Formula; Space group; Case; Theory; Remark; Result; lab value
α-Mg3Bi2; -; -; PET-OMat-S (machine-learned potential); -; lowest optical phonon at the zone centre (negative if imaginary) 51.27 cm⁻¹; -
ordered Cs0.75Rb1.25O; R3m; -; SevenNet-0 (machine-learned potential); doubtful: it relaxed to a cell whose proportions differ from the given one's by over 8%; lowest optical phonon at the zone centre (negative if imaginary) 48.08 cm⁻¹; -
Pb2SnNb3O9; P-3m1; -; SevenNet-0 (machine-learned potential); -; lowest optical phonon at the zone centre (negative if imaginary) -95.72 cm⁻¹; -
In5GaP6; P-4m2; -; PET-OMat-S+D3(BJ) (machine-learned potential); -; lowest optical phonon at the zone centre (negative if imaginary) 47.49 cm⁻¹; -
YSc2N3; P-3m1; -; PBE; -; lowest optical phonon at the zone centre (negative if imaginary) 143.5 cm⁻¹; -
ordered Sn0.25Si0.75O2; R3m; -; rigid-ion Morse (force field); -; lowest optical phonon at the zone centre (negative if imaginary) -171.2 cm⁻¹; -
WTiO4; I-4m2; (001) plane strained biaxially by +2%; PET-MAD-S 1.6 (machine-learned potential); -; lowest optical phonon at the zone centre (negative if imaginary) 103.4 cm⁻¹; -
hexagonal H2CdO2; -; (0001) plane strained biaxially by -0.8%; PBE+D3(BJ); -; "lowest optical phonon at the zone centre (negative if imaginary) 235.7 cm⁻¹; mean electronic relative permittivity 3.522; long-wavelength refractive index (mean over directions) 1.877; birefringence (extraordinary less ordinary index) -0.196"; unstrained H2CdO2 (P-3m1): refractive index 1.7 (at 589 nm, least principal value)
WS2; P63/mmc; (0001) plane strained biaxially by +2%; PBE+D3(BJ); -; "lowest optical phonon at the zone centre (negative if imaginary) 28.88 cm⁻¹; mean electronic relative permittivity 11.86; long-wavelength refractive index (mean over directions) 3.443"; "unstrained WS2 (3R, R3m): electronic permittivity 6.8 (along c, 77 K, derived from reflectance at 0.83 um, liquid-nitrogen temperature); unstrained WS2 (layered, uniaxial, P63/mmc): refractive index 2.44 (at 1550 nm, along c, spectroscopic ellipsometry)"
Co4GeBi; P-6m2; -; SevenNet-0 (machine-learned potential); -; lowest optical phonon at the zone centre (negative if imaginary) -96.42 cm⁻¹; -
MgCdGe2O4; Pm; -; PBE; -; "lowest optical phonon at the zone centre (negative if imaginary) 43.09 cm⁻¹; mean electronic relative permittivity 4.181; long-wavelength refractive index (mean over directions) 2.045"; -
MgOsP2; R3m; -; SevenNet-l3i5 (machine-learned potential); -; lowest optical phonon at the zone centre (negative if imaginary) 63.61 cm⁻¹; -
BAl2AsSb2; Cm; -; PBEsol; -; lowest optical phonon at the zone centre (negative if imaginary) 67.07 cm⁻¹; -
SnSi4C5; R3m; -; PBEsol; -; lowest optical phonon at the zone centre (negative if imaginary) 98.14 cm⁻¹; -
PtInPb; Imma; -; PET-OMat-S (machine-learned potential); -; lowest optical phonon at the zone centre (negative if imaginary) -40.81 cm⁻¹; -
B20 CoSi; -; (001) plane strained biaxially by +1.2%; GFN1-xTB (tight binding); -; lowest optical phonon at the zone centre (negative if imaginary) 159.9 cm⁻¹; -